strontium silver oxide (SrAgO2) (space group Cmmm, No. 65) by HSE => calculated band gap Eg 0.00 eV
ordered HgSe0.125Te0.875 (space group P3m1, No. 156) by LDA => calculated band gap Eg 0.00 eV
potassium magnesium copper sulfide (KMgCuS2) (space group P2/c, No. 13), strained +3% in shear between [001] and [010] by LDA => calculated band gap Eg 2.39 eV
intermetallic SrScZn4 (space group Pmmm, No. 47) by HSE => calculated band gap Eg 0.00 eV
tantalum tungsten rhenium phosphide (TaWRe2P4) (space group Fmm2, No. 42) by r²SCAN => calculated band gap Eg 0.00 eV
ordered Al0.5Ga0.5S (space group Cm, No. 8) by rVV10 => calculated band gap Eg 1.64 eV
delta-NbNi3 by rev-vdW-DF2 => calculated band gap Eg 0.00 eV
Ge5Si3 (space group R3m) by HISS => calculated band gap Eg 1.27 eV
rhombohedral LaAlO3 (space group R-3c), +2% uniaxial strain along [11-20] by WC => calculated band gap Eg 3.55 eV; vs lab value: unstrained LaAlO3 (R-3c): band gap = 5.6 eV (single crystal, optical measurement)
intermetallic Hf2RhZn (space group Fm-3m, No. 225) by HSE => calculated band gap Eg 0.00 eV
MgCdC2N4 (space group R-3m, No. 166), (2+2) SL by HSE => calculated band gap Eg 3.96 eV
bismuth orthoniobate (space group Cmc21, No. 36), under biaxial strain of -1% in the (001) plane by HSE => calculated band gap Eg 3.70 eV; vs lab value: BiNbO4 (Pnna): optical gap = 3.08 eV (at an unstated temperature, by diffuse reflectance, on a polycrystal)
Pb4SSe2Te (space group R3m, No. 160), under an applied pressure of 4 GPa by HSE => calculated band gap Eg 0.62 eV
Sr2Cu3Ge (space group R-3m), on the lattice of Sr2Pd3Ge by rMS-RPBEl => calculated band gap Eg 0.00 eV
NaLi2BN2 (space group I4/mmm, No. 139) by LDA+SOC => calculated band gap Eg 2.17 eV
Sr4ZrPb3O12 (space group P-1), -1.6% biaxial strain in the (010) plane by r²SCAN => calculated band gap Eg 1.81 eV
zirconium tungsten boride (ZrW2B2) (space group I4/mmm, No. 139) by LDA (VWN) => calculated band gap Eg 0.00 eV
Al2B2AsP3 (space group Pm, No. 6) by PBE0 => calculated band gap Eg 2.14 eV
Mg2Cd3S4Se (space group R3m, No. 160) by HSE => calculated band gap Eg 2.12 eV
Cd3Te2Se (space group Cmc21, No. 36) by B1WC => calculated band gap Eg 1.48 eV
ordered Ba0.5Ca0.5F (space group C2/m, No. 12) by WC => calculated band gap Eg 0.00 eV
K2PbSTe (space group P21/m, No. 11) by HSE => calculated band gap Eg 1.66 eV
magnesium zinc sulfide (MgZn5S6) (space group P3m1, No. 156) by DD-PBE0+SOC => calculated band gap Eg 3.74 eV
intermetallic Pt2FePd5 (space group I4/mmm, No. 139) by TPSS => calculated band gap Eg 0.00 eV
Al3BAs4 (space group Amm2, No. 38) by HSE12s => calculated band gap Eg 1.19 eV
Ca2ZnO3 (space group Cmc21) by PBE0 => calculated band gap Eg 4.83 eV
intermetallic WMoIrRh (space group Pmmm, No. 47) by HISS => calculated band gap Eg 0.00 eV
AgInSiS4 (space group I-4, No. 82), using the AgInSiSe4 cell parameters by HSE => calculated band gap Eg 2.62 eV
chalcopyrite silver thioaluminate, (001) plane strained biaxially by +2.4%, remaining dimensions unchanged by GGA-PBEsol => calculated band gap Eg 1.69 eV; vs lab value: unstrained AgAlS2 (I-42d): band gap = 3.13 eV (single crystal, room-temperature gap)
intermetallic La2Rh (space group R-3m, No. 166), (0001) plane strained biaxially by -2.4%, remaining dimensions unchanged by r²SCAN => calculated band gap Eg 0.00 eV
barium lead strontium oxide (BaPb2SrO4) (space group Cmmm, No. 65) by HSE => calculated band gap Eg 1.02 eV
Pd3SeS5 (space group P3m1, No. 156) by HSE06+D3(BJ) => calculated band gap Eg 0.00 eV